crystal  space group  case  functional  remark  result  measured
CuAl3  P-3m1  -  DFT-PBE  -  formation energy -0.03 eV atom⁻¹  -
MnFe2PdB2  Cmm2  -  DFT-PBEsol  -  crystal density 8.591 g/cm3; mean nearest-neighbour distance 2.160 Å; a 4.311 Å; lattice parameter b 7.350 Å; lattice parameter c 7.189 Å; mean distance between the palladium site and the 15 closest atoms 2.584 Å  -
AlBAs2  Cm  +0.5% biaxial strain in the (001) plane  DFT-PBEsol  -  mean density of states in a window of roughly ±0.4 eV centred on E_F 0.158 states/eV per atom; E(ε) − E(0) 0.366 meV per atom; mean in-plane stress σ_∥ (positive = tensile) 0.565 GPa  -
SnSi3  Fmm2  +1.5% biaxial strain in the (010) plane, other dimensions held  DFT-PBEsol  without LO-TO splitting  highest Γ-point phonon frequency 460 cm-1  -
sodium metatantalate  R3c  -  DFT-PBEsol  -  average volume per atom 11.9 Å^3/atom  NaTaO3 (Pnma): volume = 12.54 Å³/atom (diffraction)
wurtzite gallium(III) antimonide  P63mc  -0.5% uniaxial strain along [0001]  DFT-PBE  -  a 4.384 Å; lattice parameter c 7.184 Å; crystal density 5.317 g/cm3; mean nearest-neighbour distance 2.687 Å; d_min(Ga–first shell) 2.687 Å; largest Ga–ligand distance in the first coordination shell 2.692 Å  unstrained GaSb (zincblende, F-43m): density = 5610 kg/m³ (298 K)
HfTaSe2Te2  -  freestanding sheet  DFT-PBE  doubtful  work function 4.69 eV  -
K2NaBiF6  P4/mmm  at 3 GPa  HSE06@PBE  -  calculated bandgap 4.38 eV  -